Computed values

PBEsol+D4 run on B3 MgS finished: average volume per atom = 22.2 A^3/atom; vs measured: MgS (Fm-3m): volume 17.61 Å³/atom (diffraction)
DFT-r2SCAN run on Ba₂RhPd (space group #160), uniaxial strain ε = +2.25% along [11̄00] finished: average volume per atom = 38.3 A^3/atom
DFT-PBEsol run on Ba₂SnO₄ (space group #11), at a pressure of 4 GPa finished: average volume per atom = 18.1 A^3/atom; vs measured: Ba2SnO4 (I4/mmm) at ambient pressure: volume 16.17 Å³/atom (diffraction)
DFT-r2SCAN run on Mg2Y3Al (space group P-3m1) finished: average volume per atom = 26.0 A^3/atom
DFT-HSE06 run on Cd₃Te₂Cl₂ (space group #199) finished: average volume per atom = 30.9 A^3/atom
DFT-r2SCAN run on B2PSb (space group R3m), +1.5% uniaxial strain along [0001] finished: average volume per atom = 15.0 A^3/atom
PET-OMAD-S (machine-learned potential) run on Na₂HfWO₆ (space group #148) finished: average volume per atom = 12.0 A^3/atom
MACE-MPA-0 (machine-learned potential) run on CaCu₂Si₂N (space group #139) finished: average volume per atom = 14.9 A^3/atom
GFN1-xTB (tight binding) run on ordered Sn₀.₁₂₅Si₀.₈₇₅ (space group #160), ε_biax = -3% in the (0001) plane finished: average volume per atom = 22.2 A^3/atom
vdW-DF2 run on NaAlP₂Se₃S₃ (space group #1) finished: average volume per atom = 24.9 A^3/atom
DFT-r2SCAN run on TaW (space group Cmm2) finished: average volume per atom = 16.8 A^3/atom
PET-OMAD-S (machine-learned potential) run on Sr2SSe (space group R3m) finished: average volume per atom = 28.3 A^3/atom
DFT-PBEsol run on V2ZnPd5 (space group I4/mmm) finished: average volume per atom = 14.1 A^3/atom
optB88-vdW run on Nb₂GeC MAX phase finished: average volume per atom = 14.7 A^3/atom
PET-OMat-S (machine-learned potential) run on Sc₂AgAl (space group #63) finished: average volume per atom = 20.0 A^3/atom
r²SCAN+D3(BJ)-ATM run on KNaLiAlH₆ (space group #216) finished: average volume per atom = 10.5 A^3/atom
DFT-PBEsol run on Al₂WO₆ (space group #162), ε_biax = -3.6% in the (0001) plane finished: average volume per atom = 8.9 A^3/atom
DFT-PBEsol run on δ-AuSn finished: average volume per atom = 22.5 A^3/atom; vs measured: volume 22.35 Å³/atom (diffraction)
DFT-PBEsol run on SrMgAgSn₂ (space group #119), uniaxial strain ε = -1.5% along [001] finished: average volume per atom = 25.6 A^3/atom
PET-MAD-S 1.6 (machine-learned potential) run on InTaO4 (space group C2/m), -0.75% uniaxial strain along [010] finished: average volume per atom = 14.2 A^3/atom; vs measured: unstrained InTaO4 (P2/c): volume 11.98 Å³/atom (diffraction)
DFT-r2SCAN run on BaSrWMoO₈ (space group #82) finished: average volume per atom = 15.7 A^3/atom
HISS run on AlB4N4P (space group R3m) finished: average volume per atom = 7.7 A^3/atom
DFT-r2SCAN run on In₅GaAs₆ (space group #156) finished: average volume per atom = 27.6 A^3/atom
r²SCAN+D3(BJ) run on TiBr2 (space group R3m) finished: average volume per atom = 22.6 A^3/atom